First-principles data

PBE+D3(BJ) run on CuSnO2 [P4mm] finished: frequency of the lowest Γ-point optical mode (negative values denote imaginary frequencies) = 148.9 1/cm
rigid-ion Morse (force field) run on beta-K2SO4-type Ba2SiO4 finished: atomic volume = 17 Å^3/atom; vs lab value: volume 15.84 Å³/atom (diffraction)
DFT-PBEsol run on AlBN2 [R3m], +1% uniaxial strain along [0001] finished: computed lowest direct bandgap = 3.767 eV
DFT-PBEsol run on BaPd2PAs [P4/mmm] finished: a-axis length = 4.265 Å, length of lattice vector c = 11.43 Å, mass density = 7.285 g/cc, average nearest-neighbor distance ⟨dNN⟩ = 2.658 Å, d_min(As–first shell) = 2.531 Å, longest As bond length in the first coordination shell = 2.726 Å
DFT-PBE run on B1 CrN (remark: not the ground state) finished: E_f = -0.3 eV per atom; vs lab value: formation enthalpy -0.64 eV/atom (fcc, 298 K)
rev-vdW-DF2 run on PbSnI6 [R3], uniaxially strained by -2.4% along [11-20] finished: directionally averaged hole effective mass (harmonic mean) = 0.889 m_e, E(ε) − E(0) = 1.096 meV per atom, uniaxial stress (tension positive) = -0.350 GPa
PET-MAD-S 1.6 (machine-learned potential) run on Li2Ca4ZnCd [R-3m] finished: VRH shear modulus G = 16.09 GPa, E_VRH = 39.94 GPa, C11 = 49.88 GPa, C12 = 15.15 GPa, C13 = 12.20 GPa, C33 = 52.75 GPa
DFT-r2SCAN run on HfTaNb2N4 [P3m1], P3m1-type order, 20% pairs of dissimilar atoms finished: computed E_gap = 0.0 eV
HSE06@PBE run on PbCdS2 [R3m] finished: computed E_gap = 1.7 eV
DFT-PBE run on LiZrAu2 [Fm-3m], pressurized to 2 GPa finished: atomic volume = 18 Å^3/atom
DFT-PBE run on Sr2TiRuO6 [P4/mmm], uniaxially strained by -1.5% along [100] finished: mean density of states in a window of roughly ±0.2 eV centred on EF = 0.398 states/eV per atom, E(ε) − E(0) = 2.209 meV per atom, uniaxial stress (tension positive) = -3.484 GPa
rev-vdW-DF2 run on Sc2Ge2Se5 [P-3m1] finished: directionally averaged hole effective mass (harmonic mean) = 0.673 m_e
DFT-PBE run on Ga2Al5BN8 [P3m1] finished: atomic volume = 10 Å^3/atom
DFT-PBE run on spinel Sn3N4 [Fd-3m], at 9 GPa finished: computed E_gap = 0.7 eV; vs lab value: Sn3N4 (Fd-3m) at ambient pressure: band gap 1.6 eV (powder, soft X-ray absorption and emission spectroscopy)
DFT-r2SCAN run on LiLuCr3O8 [P3m1] finished: highest spin magnetic moment among all atomic sites = 2.210 Bohr magnetons
DFT-PBEsol run on PtPdSn8 [C222] finished: mean density of states in a window of roughly ±0.2 eV centred on EF = 0.347 states/eV per atom